[DFT (LDA)] TiMoVN3 (Imm2), pressure: 3 GPa: density of states within about 0.2 eV of the Fermi level = 0.623 states/eV per atom
[DFT (LDA)] Ni2GeSi (P2_1/m), under biaxial strain of -1.6% in the (100) plane: density of states within about 0.2 eV of the Fermi level = 0.280 states/eV per atom
[AM05] VTaC2 (I41/amd): density of states within about 0.2 eV of the Fermi level = 0.487 states/eV per atom
[MS2] ZrWC (P3m1), -2.25% biaxial strain in (11-20), no Poisson relaxation: density of states within about 0.2 eV of the Fermi level = 0.481 states/eV per atom, mean Fermi velocity = 2.286 10⁵ m/s
[revPBE] Mn3GaN (manganese gallium nitride) (Pm-3m): density of states within about 0.2 eV of the Fermi level = 0.661 states/eV per atom, spin polarisation near the Fermi level = -29.90 %, largest spin moment on one atom = 0.956 μB [observed: ordered moment = 2.34 μB (cubic, for Mn, 4.2 K)]
[DFT-PBE] NiNbO2S2 (Pm), pressure: 8 GPa: density of states within about 0.2 eV of the Fermi level = 0.535 states/eV per atom
[DFT-r2SCAN] RhPt2 (P-3m1), +2.25% biaxial strain in (0001), no Poisson relaxation: density of states within about 0.2 eV of the Fermi level = 1.898 states/eV per atom, mean Fermi velocity = 3.479 10⁵ m/s
[DFT-PBE] EuTa2O6 (P4/mmm), under biaxial strain of -2.4% in the (001) plane: density of states within about 0.2 eV of the Fermi level = 0.417 states/eV per atom, spin polarisation near the Fermi level = 82.10 %, largest spin moment on one atom = 6.481 μB, energy relative to the unstrained cell = 21.96 meV/atom, mean in-plane stress, positive in tension = -10.36 GPa
[DFT-PBEsol] TiMoSi4 (Amm2), under uniaxial strain of -0.8% in the [100] direction: density of states within about 0.2 eV of the Fermi level = 0.598 states/eV per atom, energy relative to the unstrained cell = 0.382 meV/atom, uniaxial stress, positive in tension = -1.018 GPa
[DFT-PBEsol] Hf2ZrTiN4 (Cm), under biaxial strain of -1.5% in the (010) plane: density of states within about 0.2 eV of the Fermi level = 0.358 states/eV per atom, energy relative to the unstrained cell = 8.871 meV/atom, mean in-plane stress, positive in tension = -8.570 GPa
[AM05] TiTe2 (titanium(IV) telluride), 2D form: density of states within about 0.2 eV of the Fermi level = 0.482 states/eV per atom
[PBE+SOC] WPt (Pmma): density of states within about 0.2 eV of the Fermi level = 0.667 states/eV per atom, mean Fermi velocity = 3.798 10⁵ m/s
[DFT-PBEsol] InGaNSb (P3m1), under biaxial strain of +1% in the (0001) plane: density of states within about 0.2 eV of the Fermi level = 0.206 states/eV per atom, energy relative to the unstrained cell = 1.545 meV/atom, mean in-plane stress, positive in tension = 1.252 GPa
[DFT-r2SCAN] CrSe (chromium monoselenide) (Fm-3m), pressure: 3 GPa: density of states within about 0.2 eV of the Fermi level = 0.383 states/eV per atom, mean Fermi velocity = 6.858 10⁵ m/s, spin polarisation near the Fermi level = 97.45 %, largest spin moment on one atom = 3.821 μB [observed: CrSe (P63/mmc) at ambient pressure: ordered moment = 2.9 μB (powder, for Cr, in the basal plane, neutron diffraction)]
[r2SCAN+D3(BJ)] TiSiP2I2 (Pm), pressure: 0.5 GPa: density of states within about 0.2 eV of the Fermi level = 0.245 states/eV per atom
[MS2] Hf2GeSn (R3m): density of states within about 0.2 eV of the Fermi level = 0.600 states/eV per atom, mean Fermi velocity = 2.752 10⁵ m/s
[BLYP] ScGe (scandium monogermanide) (Cmcm), +1% biaxial strain in (100), no Poisson relaxation: density of states within about 0.2 eV of the Fermi level = 0.538 states/eV per atom, mean Fermi velocity = 4.072 10⁵ m/s
[rev-vdW-DF2] TiHfSe4 (P-3m1): density of states within about 0.2 eV of the Fermi level = 0.192 states/eV per atom
[optB88-vdW] Ta2W2CN3 (P3m1): density of states within about 0.2 eV of the Fermi level = 0.250 states/eV per atom
[DFT-PBEsol] Rh2NiCu2Al5 (C2/m), under uniaxial strain of +1.6% in the [010] direction: density of states within about 0.2 eV of the Fermi level = 0.315 states/eV per atom, energy relative to the unstrained cell = 2.353 meV/atom, uniaxial stress, positive in tension = 3.467 GPa
[r2SCAN+rVV10] MoGeSi (Cmcm) (remark: doubtful): density of states within about 0.2 eV of the Fermi level = 0.095 states/eV per atom
[DFT-PBEsol] HfVRe (Imma), strained +1.5% in shear between [001] and [100]: density of states within about 0.2 eV of the Fermi level = 0.510 states/eV per atom, energy relative to the unstrained cell = 1.203 meV/atom, shear stress = 1.587 GPa
[DFT-PBE] CuGaSeTe, 2D form: density of states within about 0.2 eV of the Fermi level = 0.582 states/eV per atom
[DFT-r2SCAN] CuGaS2 (copper gallium disulfide) (P3m1), under biaxial strain of -1% in the (0001) plane (remark: doubtful): density of states within about 0.2 eV of the Fermi level = 0.051 states/eV per atom